| compound | symmetry | case | method | volume per atom [Å3/atom] | lab value |
|---|---|---|---|---|---|
| Al3Ru2 | I4/mmm, no. 139 | under biaxial strain of -1.5% in the (001) plane | DFT-PBEsol | 13.2 | - |
| MoV3Nb2 | R-3m, no. 166 | under biaxial strain of -3% in the (0001) plane | DFT-PBEsol | 14.8 | - |
| UBa2P2O10 | C2/m, no. 12 | - | LDA+U | 14.7 | volume = 15.35 Å³/atom (293 K, diffraction) |
| Ga4ScZr | P6/mmm, no. 191 | - | DFT-HSE06 | 17.6 | - |
| Kr | Fm-3m, no. 225 | at 4 gigapascals | r2SCAN+D3(BJ) | 32.3 | - |
| In2KTlO2 | Cm, no. 8 | - | PET-MAD-S 1.6 (machine-learned potential) | 22.3 | - |
| Ge7Si4C3 | R3m, no. 160 | under biaxial strain of +0.8% in the (0001) plane | DFT-r2SCAN | 17.4 | - |
| GaW3C2 | P6_3/mmc, no. 194 | - | DFT-r2SCAN | 12.4 | - |
| C3H20N4Te10 | Fmm2 | - | r2SCAN+rVV10 | 18.5 | - |
| GaSc5N6 | C2/m, no. 12 | - | PET-MAD-S 1.6 (machine-learned potential) | 11.0 | - |
| ordered Ga0.75Al0.25N | P3m1, no. 156 | uniaxially strained by +0.8% along [0001] | DFT-r2SCAN | 11.2 | - |
| Ba3Au2Zn2P4 | P-3m1 | at 2 GPa | DFT-r2SCAN | 23.6 | - |